α-Ga2O3 was studied in CAM-B3LYP, where its atomic volume equals 10 Å³/atom. In the lab, Ga2O3 (C2/m) shows a volume of 10.44 Å³/atom (273 K, diffraction).
Mg5CdS6 (C2/m) was studied in DFT-r2SCAN, where its atomic volume equals 18 Å³/atom.